DFT results

We ran r²SCAN on substitutional Sb on the W site in Ba₃W₂O₉ [R3̄c, No. 167] (site fraction 1/4) and found that its lattice constant a is 10.21 Å, its lattice constant c is 14.02 Å, its mean distance from the doped site to its 3 nearest neighbours is 1.929 Å and its change in volume per atom is 1.089 %.
We ran HSE06 on Cd₄MnSe₄Te [I4̄, No. 82] and found that its lattice constant a is 9.773 Å and its lattice constant c is 6.180 Å.
We ran r²SCAN on BaCuBiTe₃ [P1̄, No. 2] and found that its lattice constant a is 4.460 Å, its lattice constant b is 9.643 Å and its lattice constant c is 9.778 Å.
When SrMg₂P₂ [P3̄m1, No. 164] is calculated with HSE06, the lattice constant a is 4.294 Å, the lattice constant c is 7.242 Å, the density is 2.845 g/cm³, the mean distance to the nearest neighbour is 2.703 Å and the shortest distance between two atoms is 2.595 Å.
When substitutional Sn on the In site (12-fold site) in CeIrIn₅ [P4/mmm, No. 123] (site fraction 1/20) is calculated with PBEsol, the lattice constant a is 4.646 Å, the lattice constant c is 7.425 Å, the mean distance from the doped site to its 12 nearest neighbours is 3.256 Å and the change in volume per atom is 0.129 %.
When Rb₂PdN₂O₄Cl₂ [Cmce, No. 64] is calculated with r²SCAN, the lattice constant a is 15.18 Å, the lattice constant b is 7.639 Å and the lattice constant c is 7.778 Å. In the lab, it shows a = 15.123, b = 7.75, c = 7.776 Å (diffraction, on the paper's own axes).
When Pb₆S₅Te [P2/m, No. 10] is calculated with HSE06, the lattice constant a is 7.419 Å, the lattice constant b is 4.286 Å, the lattice constant c is 10.51 Å, the density is 7.609 g/cm³, the mean distance to the nearest neighbour is 2.995 Å and the β of the conventional cell is 90.07 °.
When VWCr₂ [P4/mmm, No. 123] is calculated with r²SCAN, the lattice constant a is 4.182 Å and the lattice constant c is 2.964 Å.
When substitutional Ti on the Mo site in V₇Mo [R3̄m, No. 166] (site fraction 1/4) is calculated with r²SCAN, the lattice constant a is 8.466 Å, the lattice constant c is 10.49 Å, the mean distance from the doped site to its 14 nearest neighbours is 2.785 Å and the change in volume per atom is 0.258 %.
We ran r²SCAN on Ga substituting for Zn (next to 6 Ag and 2 Au) in AuAg5Zn6 [Cmmm] (1 in 18) (remark: doubtful: the k-mesh, or the interpolation on it, may be too coarse) and found that its lattice constant a is 4.351 Å, its lattice constant b is 13.07 Å and its lattice constant c is 6.578 Å.
When calcite-type FeBO₃ [R3̄c, No. 167] is calculated with PBEsol, the lattice constant a is 4.612 Å and the lattice constant c is 14.32 Å. In experiments on it, a = 4.626, c = 14.496 Å (calcite structure).
When L12 TiPd₃ is calculated with r²SCAN, the lattice constant a is 3.898 Å, the density is 10.29 g/cm³, the mean distance to the nearest neighbour is 2.756 Å and the shortest distance between two atoms is 2.756 Å. Experiment gives it a = 3.82 Å (diffraction).
When substitutional Cl on the S site in braggite (PdPt₃S₄) (site fraction 1/16) is calculated with r²SCAN, the lattice constant a is 6.460 Å, the lattice constant c is 6.632 Å, the mean distance from the doped site to its 4 nearest neighbours is 2.446 Å and the change in volume per atom is 0.808 %.
When Sr₂OI₂ [Ibam, No. 72] is calculated with HSE06, the lattice constant a is 7.664 Å, the lattice constant b is 13.02 Å and the lattice constant c is 6.486 Å. In the lab, Sr2OI2 (Ibam) shows a = 7.452, b = 12.983, c = 6.492 Å (re-indexing of a published X-ray powder pattern, on the paper's own axes).
We ran r²SCAN+D3(BJ) on Cd substituting for Bi in BiSb5Te9 [P3m1] (1 in 4) and found that its lattice constant a is 4.283 Å, its lattice constant c is 30.82 Å, its mean distance from the doped site to its 6 nearest neighbours is 3.058 Å and its change in volume per atom is -1.394 %.
When Ba₂MnO₄ [I4/mmm, No. 139] is calculated with r²SCAN (remark: not the ground state), the lattice constant a is 3.934 Å and the lattice constant c is 13.23 Å.
When Ge₂Sb₄STe₇ [Pm, No. 6] is calculated with r²SCAN+rVV10, the lattice constant a is 7.260 Å, the lattice constant b is 4.197 Å and the lattice constant c is 14.06 Å.
When Mg₆Ga₅Al [Immm, No. 71] is calculated with r²SCAN, the lattice constant a is 4.248 Å, the lattice constant b is 8.158 Å and the lattice constant c is 12.79 Å.
We ran r²SCAN on substitutional Li on the Mg site in Mg₂ScNi₉ [R3̄m, No. 166] (site fraction 1/6) and found that its lattice constant a is 4.729 Å, its lattice constant c is 23.36 Å, its mean distance from the doped site to its 15 nearest neighbours is 2.806 Å and its change in volume per atom is -0.448 %.
When V₄W₃Mn [P4/mmm, No. 123] is calculated with r²SCAN, the lattice constant a is 3.018 Å and the lattice constant c is 12.11 Å.
We ran r²SCAN on substitutional Al on the Ni site in Ba₃NiO₄ [R3̄c, No. 167] (site fraction 1/4) and found that its lattice constant a is 7.847 Å, its lattice constant c is 16.62 Å, its mean distance from the doped site to its 3 nearest neighbours is 1.698 Å and its change in volume per atom is 0.198 %.
When Gd₃CuSnS₇ [P6₃, No. 173] is calculated with PBEsol, the lattice constant a is 9.781 Å and the lattice constant c is 6.003 Å. Experiment gives Gd3CuSnS7 (P63) a = 9.809 Å (hexagonal).
When substitutional Ir on the Co site (site 4 of 5) in RuCo₅ [P3̄m1, No. 164] (10% Ir-doped) is calculated with r²SCAN, the lattice constant a is 2.585 Å, the lattice constant c is 24.31 Å, the mean distance from the doped site to its 12 nearest neighbours is 2.600 Å and the change in volume per atom is 3.405 %.
We ran r²SCAN+D3(BJ) on monoclinic As₂Se₃ and found that its lattice constant a is 4.340 Å, its lattice constant b is 9.997 Å and its lattice constant c is 12.79 Å. In the lab, it shows a = 4.284 Å (X-ray diffraction, on the paper's own axes).